DFT results

- rhombohedral In₄GaP₃Sb₂ (space group R3m): r²SCAN formation energy -0.23 eV/atom
- rhombohedral ZnIn₄P₄Se (space group R3m): r²SCAN volume 25.3 Å³/atom
- orthorhombic ZrPtGa₂ (space group Cmcm): MACE-MPA-0 (machine-learned potential) shear modulus (Hill average) 52.19 GPa, Young's modulus (Hill average) 139.1 GPa, Poisson's ratio (Hill average) 0.333, longitudinal speed of sound in a polycrystal 4.488 km/s, transverse speed of sound in a polycrystal 2.247 km/s, elastic Debye temperature 291.3 K
- hexagonal BaPdTe (space group P6̄m2): rev-vdW-DF2 bulk modulus 52 GPa
- trigonal Ti₃TaSn₂ (space group P3̄m1): WC formation energy -0.36 eV/atom
- trigonal TiSnTe₄ (space group P3m1), lattice fixed to that of ZrSnTe₄: r²SCAN+rVV10 density of states within about 0.2 eV of the Fermi level 0.433 states/eV per atom
- PbGe2Si5 (space group Cm), on the lattice of Sn2PbSi5: HSE computed smallest direct gap 0.387 eV
- GaSb (space group R-3m), -2% uniaxial strain along [0001]: HSE12s computed smallest direct gap 0.947 eV [experiment: unstrained GaSb (zincblende, F-43m): band gap 0.7 eV (300 K)]
- cubic LuNi₄Au (space group F4̄3m), lattice fixed to that of HfNi₄Au: PET-OMat-S (machine-learned potential) (remark: without LO-TO splitting) highest zone-center phonon 355 cm-1
- Ba2IrZnN (space group P4/mmm), -2% uniaxial strain along [110]: MACE-MPA-0 (machine-learned potential) (remark: without LO-TO splitting) highest zone-center phonon 450 cm-1
- Ca2Ta2O7 (space group Fd-3m): r²SCAN (remark: without LO-TO splitting) highest zone-center phonon 911 cm-1
- KLiTa2O6 (space group Fm-3m): r²SCAN+D3(BJ) highest zone-centre vibration of the computed cell 976.0 cm⁻¹
- GaAlB2N4 (space group R3m): r²SCAN50 computed band gap 6.96 eV
- Zr4Ta3TiGe4 (space group I-42m): HSE computed band gap 0.00 eV
- monoclinic ScNbO₄ (space group C2/m): SevenNet-l3i5 (machine-learned potential) (remark: without LO-TO splitting) highest zone-center phonon 845 cm-1
- cubic ScNi₅ (space group F4̄3m), -0.8% (111) biaxial strain: r²SCAN (remark: without LO-TO splitting) highest zone-center phonon 411 cm-1
- triclinic Cs₂KLa₃Te₃Se₃ (space group P1): r²SCAN volume 39.0 Å³/atom
- ThCr2Si2-type BaRu2As2 (space group I4/mmm): HISS computed band gap 0.00 eV [experiment: band gap 0 eV (a metal, no gap)]
- rhombohedral Sn₂Si₃Ge₅ (space group R3m), under +0.75% shear between [0001] and [11̄00]: r²SCANh computed smallest direct gap 0.497 eV, energy relative to the unstrained cell 0.197 meV/atom, shear stress 0.349 GPa
- monoclinic Ge₄S₃Te (space group C2/m): GGA-PBEsol (remark: without LO-TO splitting) highest zone-center phonon 213 cm-1
- W2IrRu (space group P4/mmm): GGA-PBEsol density of states within about 0.2 eV of the Fermi level 0.761 states/eV per atom, mean Fermi velocity 5.569 10⁵ m/s, shear modulus (Hill average) 171.4 GPa, Young's modulus (Hill average) 441.7 GPa, elastic constant C11 656.0 GPa, elastic constant C12 124.7 GPa
- monoclinic Sc₃In₃Al₂N₈ (space group P2/m): r²SCAN shortest distance from Al to its first shell of neighbours 2.108 Å, longest distance from Al to its first shell of neighbours 2.187 Å
- tetragonal PdAuIn₂ (space group P4/mmm), at 10 GPa: MACE-MPA-0 (machine-learned potential) lowest optical phonon at the zone centre (negative if imaginary) 70.07 cm⁻¹
- tetragonal BaScTe₂F (space group P4/mmm): r²SCAN electron effective mass 0.27 m_e